First-principles data

When Sc2SnSiSe6 (No. 15) is calculated with r2SCAN+rVV10, the volume is 27.0 Å³/atom.
When Ba6Si (No. 11) is calculated with r²SCAN, the largest atomic moment is 0.19 μB, the magnetisation is 0.00 T, the size of the spin polarisation at Fermi level is 0.00 % and the lead of parallel spins over the best other order is -10 meV per magnetic atom.
When the (110) surface plane of K5Ag8ScF32 (No. 89) is calculated with r²SCAN, the surface energy is 0.26 J/m2.
When V2WO7 (No. 44) is calculated with r2SCAN+U+rVV10, the net magnetic moment is 0.00 μB/atom.
We ran r2SCAN+rVV10 on BiMnRhSe4 (No. 62) and found that its formation energy is -0.52 eV/atom.
When Ag5H2F12 (No. 14) is calculated with r²SCAN, the net magnetic moment is 0.00 μB/atom.
We ran r2SCAN+rVV10 on Ni3In2Bi5 (No. 164) and found that its formation energy is -0.04 eV/atom.
We ran r²SCAN on the (211) surface plane of LiBe4H4(BH4)5 (No. 82) (remark: perhaps lowered by a distortion) and found that its surface energy is 0.07 J/m2.
When diamond cubic Si (No. 227) is calculated with HSE06, the formation energy is 0.00 eV/atom.
We ran revTPSS on TiVGe (No. 139) and found that its net magnetic moment is 0.00 μB/atom.
We ran r²SCAN on YFe2B2 (No. 139) and found that its shear modulus is 86 GPa and its Young's modulus is 215 GPa.
When Cu3TaO4 (C2/c) is calculated with r²SCAN, the formation energy is -1.51 eV/atom.
We ran r2SCAN+rVV10 on IrN2O7 (P1) and found that its density is 4.60 g/cm³, its energy above competing phases is 33 meV/atom, its cohesive energy is 4.12 eV/atom and its states at Fermi level is 0.19 per eV per atom.
When YFeAlSi2 (P3m1) is calculated with r²SCAN, the bulk modulus is 85 GPa.
When TiGeO3 (No. 148) is calculated with HSE06 with spin-orbit coupling, the calculated band gap is 1.84 eV.
We ran r2SCAN+rVV10 on LaMn2SnBi5 (No. 129) and found that its formation energy is -0.24 eV/atom.
When Sr3MnO4 (No. 29) is calculated with HSE06, the calculated band gap is 2.55 eV.
We ran r2SCAN+rVV10 on La3MoS6 (No. 26) and found that its volume is 22.5 Å³/atom.
We ran r²SCAN on MnAl3Ge (No. 25) and found that its net magnetic moment is 0.01 μB/atom.
We ran r²SCAN on Y2Ti3Ni (No. 166) and found that its formation energy is 0.07 eV/atom.
We ran r²SCAN on the (112) surface plane of TlAlTe2 (No. 122) and found that its surface energy is 0.29 J/m2.
We ran r²SCAN on KAl2Sb2O6F (R32) and found that its bulk modulus is 31 GPa.
We ran the learned potential PET-MAD, at its own relaxed structure and not DFT's on BaCuN (No. 131) and found that its volume in a learned potential, at its own relaxed structure is 19.60 Å³ per atom, its formation energy in a learned potential, at its own relaxed structures is -0.402 eV per atom and its energy above rivals in a learned potential, at its own relaxed structures is 99 meV per atom. As measured, BaCuN (C2/c) has a volume of 20.67 Å³/atom (diffraction).
We ran r²SCAN on Mn5NiSi6 (No. 4) and found that its formation energy is -0.34 eV/atom.